Simulation summary

MoSeTe (space group Cm, No. 8), 2D form, layer number N = 1 by HSE06@PBE -> calculated electronic band gap 1.85 eV
GeSb2Se2Te2 (space group R3m), sheet, 1 layer by optB88-vdW -> calculated electronic band gap 0.21 eV
fcc Ir by WC -> calculated electronic band gap 0.00 eV [measured: band gap 0 eV (a metal, no gap)]
Mg4ZnS3Se2 (space group Cm) by HSE06@PBE -> calculated electronic band gap 3.46 eV
fluorite-type CoSi2 (space group Fm-3m), (111) surface, 15.3 Å film by optB86b-vdW -> calculated electronic band gap 0.00 eV
SrBr2 (space group Pnma), (100) surface, 17.3 Å film by HSE06@PBE -> calculated electronic band gap 5.53 eV
NbVO5(0 1 0) surface (space group Cm, No. 8), 3.7 Å thick by HSE03 -> calculated electronic band gap 3.48 eV
BaPb2Ti3O9 (space group P3m1, No. 156) by DFT-PBE -> calculated electronic band gap 2.57 eV
zinc-blende AlAs (space group F-43m), (110) surface, 12.2 Å film by PBE0@PBE -> calculated electronic band gap 2.31 eV [measured: bulk AlAs (F-43m): band gap 2.17 eV (indirect, approximate)]
ordered W0.5Mo0.5S1.5Se0.5 (space group Cm, No. 8), 2D form, 2 layers thick by DFT (LDA) -> calculated electronic band gap 1.10 eV
Zr4Ti2NbMoSi8 (space group Cm, No. 8) by DFT-PBE -> calculated electronic band gap 0.00 eV
Cd2TiSnO6 (space group R3, No. 146) by mBJ -> calculated electronic band gap 3.95 eV